- TaNbAsP [Imm2, #44]: DFT-r2SCAN longest distance from Ta to its first shell of neighbours 2.616 Å
- Pb4SSeTe2 [Pmm2]: DFT-PBEsol formation energy -0.43 eV/atom
- Al<sub>3</sub>As<sub>2</sub>Sb [I-4m2, #119]: SevenNet-0 (machine-learned potential) volume 25.5 Å³/atom
- In2GaBi3 [C222]: DFT-PBEsol density of states within about 0.4 eV of the Fermi level 0.370 states/eV per atom
- PbZnSe2 [R-3m]: DFT-PBE density of states within about 0.2 eV of the Fermi level 0.038 states/eV per atom
- Ti4Al2CN [P-3m1], -0.5% biaxial strain in the (0001) plane: DFT-PBE volume 13.5 Å³/atom
- Sn [P63/mmc]: DFT (LDA) (remark: without LO-TO splitting) highest zone-center phonon 196 cm-1 [experimental value: Sn (beta-Sn, body-centred tetragonal, I41/amd): highest zone-centre phonon 125.1 cm⁻¹ (300 K, Raman scattering)]
- ScGaO<sub>3</sub> [R3c, #161]: DFT-r2SCAN (remark: without LO-TO splitting) highest zone-center phonon 664 cm-1
- ordered Ge<sub>0.25</sub>Si<sub>0.75</sub> [P-4m2, #115]: MACE-MPA-0 (machine-learned potential) volume 21.1 Å³/atom
- InSbOF<sub>5</sub> [C2/m, #12], under +6.75% shear between [001] and [010]: PW91 (remark: doubtful) hole mass (harmonic mean over directions) 2.295 m_e
- Cr<sub>3</sub>TaCN<sub>3</sub> [P3m1, #156]: DFT-PBEsol density of states within about 0.2 eV of the Fermi level 0.411 states/eV per atom
- Mn3Al [I4/mmm]: DFT-PBE density of states within about 0.2 eV of the Fermi level 0.951 states/eV per atom, mean Fermi velocity 2.570 10⁵ m/s, spin polarisation near the Fermi level -49.21 %, largest spin moment on one atom 2.537 μB
- W3TeO12 [Pmmm]: DFT-PBEsol (remark: doubtful: it includes the strain energy of another functional's geometry) formation energy -1.81 eV/atom
- TaNbCN [R3m, #160]: DFT-r2SCAN density of states within about 0.2 eV of the Fermi level 0.266 states/eV per atom, mean Fermi velocity 8.269 10⁵ m/s
- cubic rubidium sulfide, (001) in-plane biaxial strain of -2%: GW (G₀W₀@LDA) theoretical band gap 3.56 eV
- tungsten disulfide, 2D form, in-plane uniaxial ε = +0.5%, ⊥ shortest lattice translation: DFT-PBEsol mean distance to the nearest neighbour 2.399 Å, height between the outermost atoms 3.131 Å, shortest distance from W to its first shell of neighbours 2.399 Å, longest distance from W to its first shell of neighbours 2.403 Å, transverse strain in the plane -0.100 %
- cubic perovskite strontium stannate, at p = 4 GPa: PBEsol0 theoretical band gap 3.70 eV [experimental value: SrSnO3 (perovskite, Pnma) at ambient pressure: optical gap 4.06 eV]
- manganese titanate-I, constrained to the ZnTiO<sub>3</sub> lattice: mBJ largest spin moment on one atom 4.446 μB [experimental value: unstrained MnTiO3 (R-3): ordered moment 4.529 μB (for Mn, 5 K, neutron powder diffraction)]
- NiO [R-3m], -1.5% biaxial strain in the (0001) plane: DFT-PBE magnetic moment 0.00 μB/atom
- ZrRu<sub>3</sub>C [Pm-3m, #221], at p = 2 GPa: DFT-PBEsol lowest optical phonon at the zone centre (negative if imaginary) 166.3 cm⁻¹
- HSnPO3, sheet, +2.25% uniaxial strain in its plane, at right angles to a shortest lattice vector, other dimensions held: DFT-PBEsol ionization potential 6.09 eV
- ordered AlP<sub>0.5</sub>As<sub>0.5</sub> [R3m, #160], (0001) in-plane biaxial strain of -1.2%: PET-OMat-S+D3(BJ) (machine-learned potential) volume 21.1 Å³/atom
- MgZn<sub>2</sub>O<sub>3</sub> [P3m1, #156], P3m1 ordered phase, 17% dissimilar pairs: SCAN theoretical band gap 1.55 eV [experimental value: MgZn2O3 (alloy, P63mc): band gap 3.99 eV (film, optical transmission)]
- MgZnHgTe3 [Imm2], +2% biaxial strain in the (001) plane: PBE0@PBE theoretical band gap 2.00 eV